DFT results

[v2-sregTM] Ti4ScHf3Sb4 (I4mm, no. 107): DOS within ~0.4 eV of EF = 0.652 states/eV per atom
[MS-PBEl] FeAlGe (P4/nmm): formation energy per atom = -0.2 eV/atom
[TM] AuCu4Pd (F-43m): V/N = 13 A^3/atom
[r2SCAN] scheelite-type MoCaO4, uniaxial strain ε = +1% along [001]: V/N = 13 A^3/atom; vs lab value: unstrained MoCaO4 (I41/a): volume = 12.99 Å³/atom (298 K, diffraction)